tetragonal PdZnAgCu in #99
functional: PET-OMAD-S (machine-learned potential)
compression modulus: 138 GPa

cubic TaPtCu4 in #216
functional: PET-OMat-S (machine-learned potential)
compression modulus: 182 GPa

rhombohedral CaLa2ZrO6 in #146
functional: MACE-MPA-0+D3(BJ) (machine-learned potential)
compression modulus: 110 GPa

monoclinic Mg2Al3GaO8 in #8
functional: PBEsol
compression modulus: 202 GPa

rhombohedral tristrontium dibismuthide in #148
functional: PET-OMat-S (machine-learned potential)
compression modulus: 25 GPa

alpha-anhydrous magnesium sulfate, at 7.5 GPa
functional: LDA
compression modulus: 120 GPa
observed: MgSO4 (Cmcm): bulk modulus = 64.11 GPa (neutron powder diffraction to 6.4 GPa at room temperature)

Be2Cd3STe4 in Imm2
functional: HSE12s
compression modulus: 50 GPa

hexagonal Ba3As2Sb in #189
functional: PET-OMAD-S+D3(BJ) (machine-learned potential)
compression modulus: 36 GPa

Y2TiAlC in P4/mmm
functional: LDA
compression modulus: 107 GPa

HfTiMoPd in P4mm
functional: PBEsol
compression modulus: 173 GPa

Ba2ZnSbO6 in Fm-3m
functional: vdW-DF2
compression modulus: 101 GPa

triclinic Cs2Zn3Zr2S8 in #2
functional: MACE-MPA-0+D3(BJ) (machine-learned potential)
compression modulus: 28 GPa

LaGa6AlN8 in P-42m
functional: PET-OMAD-S (machine-learned potential)
compression modulus: 158 GPa

tetragonal CuAl2AsTe2 in #119
functional: PET-OMat-S (machine-learned potential)
compression modulus: 56 GPa

YNi2Ga2C in P4/mmm
functional: HSE06
compression modulus: 147 GPa

rhombohedral Ti2Ru3Sb2 in #160
functional: PBEsol
compression modulus: 196 GPa

orthorhombic Rb3Li2I5 in #71
functional: PBEsol
compression modulus: 14 GPa

tetragonal AgGaSiSe4 in #82
functional: PBEsol
compression modulus: 38 GPa

monoclinic Cd3ZnHgSe3Te2 in #8
functional: MACE-MPA-0+D3(BJ) (machine-learned potential)
compression modulus: 44 GPa

rhombohedral KAg2YCl6 in #148
functional: PET-MAD-S 1.6 (machine-learned potential)
compression modulus: 17 GPa

hexagonal Na3P in P63/mmc
functional: PBEsol
compression modulus: 26 GPa
observed: bulk modulus = 26.5 GPa (hexagonal Na3As-type, powder, 300 K, XRD pressure-volume data)

CaN2Cl2 in C2/m
functional: MACE-MPA-0+D3(BJ) (machine-learned potential)
compression modulus: 10 GPa

trigonal TiVRuC in #164
functional: MACE-MPA-0 (machine-learned potential)
compression modulus: 218 GPa

Ta2Nb5 in R-3m
functional: MACE-MPA-0 (machine-learned potential)
compression modulus: 172 GPa

monoclinic K2LaYO4 in #10
functional: PBEsol
compression modulus: 79 GPa

hexagonal SrCuGa in #194
functional: PBEsol
compression modulus: 49 GPa

trigonal MoPd2Au2 in #164
functional: SevenNet-l3i5 (machine-learned potential)
compression modulus: 139 GPa

Zr4ZnInN2 in P-6m2
functional: PBEsol
compression modulus: 141 GPa

cubic NbRhGe in #216
functional: MACE-MPA-0 (machine-learned potential)
compression modulus: 198 GPa

orthorhombic Ag3Si in #25
functional: PET-MAD-S 1.6 (machine-learned potential)
compression modulus: 97 GPa

cubic NbAgNi4 in #216
functional: PBEsol
compression modulus: 221 GPa

tetragonal BeHgS2 in #115
functional: vdW-DF3-opt2
compression modulus: 73 GPa